Computed values

compound	space group	system	method	remark	result	experimental value
HfZrS2Te2	Pm	sheet, 1 layer	r2SCAN meta-GGA	-	work function Φ 4.67 eV	-
aluminum tantalate(001) surface	C2/m, monoclinic	6.1 Å thick film	HSE03	-	calculated E_gap 5.76 eV	-
FeCoNi(100) surface	I4mm, tetragonal	3.7 Å thick film	DFT (PBEsol)	-	work function Φ 4.44 eV	-
cubic boron nitride	-	-	rSCAN	-	average volume per atom 5.9 Å3/atom	volume = 5.91 Å³/atom (diffraction)
CoPd5I2	I4/mmm, tetragonal	-	rVV10	-	net magnetic moment μ 0.47 μB per atom	-
Cr2SeTe	P4mm, tetragonal	two-dimensional structure, thickness of 2 layers	rev-vdW-DF2	doubtful	work function Φ 4.03 eV	-
orthorhombic strontium hafnate(001) surface	Pnma, orthorhombic	11.5 Å thick film	DFT (PBEsol)	-	electron affinity 2.04 eV	-
HfZrCN	R3m, rhombohedral	neutral carbon self-interstitial, 28-atom supercell	DFT (PBEsol)	-	DOS within ~0.4 eV of EF 0.238 states/eV per atom	-
TaMoS4	P-6m2, hexagonal	-1.2% biaxial strain in the (0001) plane	PBE+D3(BJ)	-	DOS within ~0.4 eV of EF 0.331 states/eV per atom	-
Al2SeS	P-3m1	sheet, 2 layers	PBEsol+D3	-	electron affinity 4.26 eV	-
Sn2GeSe6	-	neutral tin on the selenium site (next to 1 Ge and 2 Sn) in a sheet, 27-atom supercell	DFT (PBEsol)	-	calculated largest eigenvalue gap in the neighborhood of the Fermi level 0.344 eV; calculated electronic gap between occupied and empty levels 0.112 eV	-
Pb3Cd2SeTe4(11-20) surface	R-3m, rhombohedral	8.8 Å thick film	DFT (PBEsol)	-	mean nearest-neighbour distance 2.851 Å; extent of the slab's atomic coordinates along the surface normal 7.487 Å; shortest interatomic distance 2.790 Å	-
Al2PAs	R3m	(11-20) surface, 9.9 Å film	HSE06@PBE	-	calculated E_gap 1.50 eV	-
ZrTiSi2	Pmn21	Hf substituting for Zr, under -3% of biaxial strain in the (001) plane (on the ordered crystal's own axes), 25% Hf	rSCAN	-	DOS within ~0.4 eV of EF 0.318 states/eV per atom	-
TiMoN2	P-3m1, trigonal	neutral vacancy on the titanium sublattice, 36-atom supercell	DFT (PBEsol)	-	DOS within ~0.4 eV of EF 0.451 states/eV per atom	-
HgCdTe2	I-42d, tetragonal	-	MACE-MPA-0 (machine-learned potential)	-	isotropic shear modulus μ (Hill approximation) 13.14 GPa; VRH Young's modulus 35.04 GPa; C11 45.05 GPa; C12 29.91 GPa; C13 29.97 GPa; C33 44.86 GPa	-